Computed values

We ran PBEsol+D3 on Sn2F3I (Cmcm) and found that its cell volume per atom is 21.8 A^3/atom. Experiment gives it a volume of 22.97 Å³/atom (diffraction).
When Al1 Ga1 N3 Y1 (Cm) is calculated with SevenNet-0 (machine-learned potential), the cell volume per atom is 13.6 A^3/atom.